* Ba-Ca-Pb compound BaCaPb (space group Pnma, orthorhombic), pressure: 4 GPa: HSE06 computed band gap 0.53 eV
* Co-Pd compound Co₃Pd₅ (space group P2/m, monoclinic): PBEsol (remark: not the ground state) computed band gap 0.00 eV
* Ru-Rh-Ni-Ag compound RuRhNiAg (space group Cmm2, orthorhombic): r2SCAN computed band gap 0.00 eV
* indium gallium tungsten oxide (InGaWO₆) (space group P3̄1c, trigonal): vdW-DF-cx computed band gap 2.50 eV
* strontium palladium oxide (SrPdO₃) (space group P6₃/mmc, hexagonal), cell parameters taken from SrNiO₃: r2SCAN computed band gap 1.14 eV
* VMo₃S₇Se (space group P3m1, trigonal), cell parameters taken from NbMo₃S₇Se: rVV10 computed band gap 0.00 eV
* barium silver tin selenide (BaAg₂SnSe₄) (space group I4̄2m, tetragonal): mBEEF computed band gap 0.27 eV [observed: BaAg2SnSe4 (orthorhombic, I222): band gap = 1.42 eV]
* Y-Ag-Al compound YAgAl (space group P6̄2m, hexagonal): HSE06 computed band gap 0.00 eV
* La2FeAlO6 (space group C2/m), +3% biaxial strain in the (001) plane: r²SCAN0 computed band gap 4.83 eV
* strontium calcium indium arsenide (SrCa₂In₂As₄) (space group P1̄, triclinic), C2/m site ordering: B3PW91 computed band gap 1.22 eV
* Lu-Ir-Co compound Lu₃IrCo₂ (space group P3̄m1, trigonal): PBEsol computed band gap 0.00 eV
* cesium scandium bromide (Cs₂ScBr₅) (space group P4/mmm, tetragonal), cell parameters taken from Cs₂ScCl₅: PBEsol computed band gap 2.49 eV
* Tm₂O₂Se (space group P3̄m1, trigonal): HSEsol (remark: doubtful) computed band gap 2.04 eV
* ordered In₀.₈₇₅Ga₀.₁₂₅Sb (space group P4̄m2, tetragonal): r2SCAN computed band gap 0.00 eV
* ScGe₂SbTe₅ (space group P3m1, trigonal), pressure: 2 GPa: GW (G0W0 from HSE06) (remark: doubtful) computed band gap 0.49 eV
* iron aluminum tin carbide (Fe₆AlSnC₂) (space group P4/mmm, tetragonal), P4/mmm chemical order, 33% hetero-pairs: PBEsol+DMFT computed band gap 0.00 eV
* Cd₂Zn₂Se₃Te (space group C2, monoclinic), (001) biaxial strain, ε = -1%: evGW0@r²SCAN computed band gap 1.86 eV
* α-cristobalite GeO₂ (space group P4₁2₁2, tetragonal), +1% [100] uniaxial strain: DD-RSH-CAM computed band gap 8.27 eV [observed: unstrained GeO2 (rutile, P42/mnm): band gap = 4.68 eV (10 K, optical absorption)]
* magnesium cadmium zinc telluride (MgCd₂Zn₃Te₆) (space group Cm, monoclinic), (010) biaxial strain, ε = -2.25%: GW (G0W0 from r²SCAN) computed band gap 2.06 eV
* Mg₂SnSiAs₄ (space group I4̄, tetragonal): mTASK computed band gap 2.25 eV
* CaPdS₂O (space group Cmcm, orthorhombic), cell parameters taken from SrPdS₂O: HSE06 computed band gap 0.00 eV
* indium gallium zinc oxide (InGaZnO₄) (space group R3m, rhombohedral), ε_biax = +3% in the (112̄0) plane, all other strains zero: BLYP computed band gap 0.70 eV [observed: unstrained InGaZnO4 (R-3m): band gap = 3.5 eV (single crystal)]
* RbTl3I4 (space group Cmmm): DSH computed band gap 3.75 eV
* K5CuAs2 (space group R-3m): HSE06 computed band gap 1.30 eV
* PdO₂F₂ (space group P1̄, triclinic), pressure: 1 GPa: HSE06+D3 computed band gap 2.32 eV
* CdS (space group R3m), -3% uniaxial strain along [1-100]: LDA computed band gap 1.12 eV [observed: unstrained CdS (phase not stated): band gap = 2.4 eV (bulk macrocrystals)]
* Co2AlGa2 (space group P-3m1), on the lattice of Co2AlSi2: MS0 computed band gap 0.00 eV
* chromium nitride (Cr₂N) (space group P4₂/mnm, tetragonal): HISS computed band gap 0.00 eV [observed: Cr2N (P-31m): band gap = 0 eV (metallic, no gap)]
* In2Ga5P5Sb2 (space group R3m), at 0.5 GPa: PBEsol+D3(BJ) computed band gap 0.00 eV
* chromium cobalt germanide (Cr₂CoGe) (space group F4̄3m, cubic): LDA (remark: doubtful) computed band gap 0.00 eV
* Hf-Ir-In compound HfIrIn₅ (space group P4/mmm, tetragonal): HSE06 computed band gap 0.00 eV
* Ti-Bi compound Ti₂Bi (space group I4/mmm, tetragonal), pressure: 4 GPa: r2SCAN computed band gap 0.00 eV